{"formula": "GaNi₂SbZr₂", "sg": "I4̄2d", "xc": "GW (G0W0@r²SCAN)", "calculated minimum direct band gap [eV]": 0.80, "calculated band gap with SOC [eV]": 0.80, "calculated minimum vertical band gap in the presence of SOC [eV]": 0.80}
{"formula": "Sr3Cu2Sc2O5S2", "sg": "I4/mmm", "xc": "GW (G0W0@r²SCAN)", "calculated minimum direct band gap [eV]": 3.33, "calculated band gap with SOC [eV]": 3.31, "calculated minimum vertical band gap in the presence of SOC [eV]": 3.31, "observed": "optical gap = 3.1 eV (polycrystal, direct, bulk sample), optical gap = 3.1 eV (at an unstated temperature)"}
{"formula": "cubic caesium silver indium chloride", "case": "r2SCAN+rVV10 optimized structure", "xc": "G0W0@r²SCAN", "calculated minimum direct band gap [eV]": 3.36}
{"formula": "Cl₁₈Ta₆Y", "sg": "R3̄", "xc": "HSE06", "calculated minimum direct band gap [eV]": 0.71}
{"formula": "Ag₃O₄Sb", "sg": "P4₁22", "xc": "GW (G0W0@HSE06)", "calculated minimum direct band gap [eV]": 2.17, "calculated band gap with SOC [eV]": 1.73, "calculated minimum vertical band gap in the presence of SOC [eV]": 2.14}
{"formula": "Ba₂O₁₈Te₃V₄", "sg": "C2/c", "case": "using the r²SCAN-relaxed structure", "xc": "G0W0@r²SCAN", "calculated minimum direct band gap [eV]": 4.73}
{"formula": "geikielite (magnesium titanium trioxide)", "case": "using the r²SCAN-relaxed structure", "xc": "G0W0@HSE06", "calculated minimum direct band gap [eV]": 6.16, "observed": "band gap = 3.7 eV (298 K)"}
{"formula": "niobium(III) iodide", "sg": "C2/c", "xc": "HSE06", "calculated minimum direct band gap [eV]": 1.10}
{"formula": "Cs₉GaO₄", "sg": "I4/mcm", "xc": "HSE06", "calculated minimum direct band gap [eV]": 0.23}
{"formula": "Co(CO3)(O2)", "sg": "P1", "xc": "HSE06", "calculated minimum direct band gap [eV]": 3.16}
{"formula": "Br₂CoF₂Tl₂", "sg": "C2/m", "xc": "HSE06", "calculated minimum direct band gap [eV]": 4.02, "calculated band gap with SOC [eV]": 3.87}
{"formula": "spinel LiO₄Ti₂", "sg": "Fd3̄m", "xc": "HSE06+D3", "calculated minimum direct band gap [eV]": 0.64}